Calculated properties

hybrid DFT (HSE06) run on RbIrS2 in P-3m1 finished: calculated band gap = 2.37 eV
DFT (PBEsol) run on In5GaAl2N4As4 in Pm finished: calculated band gap = 0.00 eV
evGW0@r²SCAN run on TiZrHf2O8 in #12 finished: calculated band gap = 4.81 eV
DFT (r2SCAN) run on AlScMgTe4 in #82, -1% strain applied along the [110] axis finished: calculated band gap = 1.60 eV
rev-vdW-DF2 run on NbWSe2Te2 in P3m1, +0.5% biaxial strain in the (0001) plane finished: calculated band gap = 0.00 eV
DFT (r2SCAN) run on GaRh in #198, ε_biax = -2% in the (001) plane finished: calculated band gap = 0.00 eV
DFT (r2SCAN) run on BeMgSi2As4 in #82, ε_biax = -1% in the (001) plane finished: calculated band gap = 1.48 eV
PBEsol0 run on LiBr in #221 finished: calculated band gap = 4.73 eV; vs experiment: LiBr (Fm-3m): band gap 7.6 eV
PBEsol+SOC run on Hf4BP3 in Pm-3m, at 4.5 GPa finished: calculated band gap = 0.00 eV
SCAN run on Y2LaCaTe4 in #10 finished: calculated band gap = 0.00 eV
HISS run on Zn5Sn2S7 in #160 finished: calculated band gap = 0.22 eV
HSEsol run on ordered Ba0.25Ca0.75S in #65 finished: calculated band gap = 3.08 eV